Q: What does DFT (LDA) give for hexagonal ZnSe?
A: The GH is 30.62 GPa, the aggregate Young's modulus Y (VRH) is 80.33 GPa, the C11 is 114.5 GPa, the C12 is 54.57 GPa and the C13 is 41.56 GPa.
As measured, ZnSe (F-43m) has a shear modulus of 29.1 GPa and a Young's modulus of 70.97 GPa.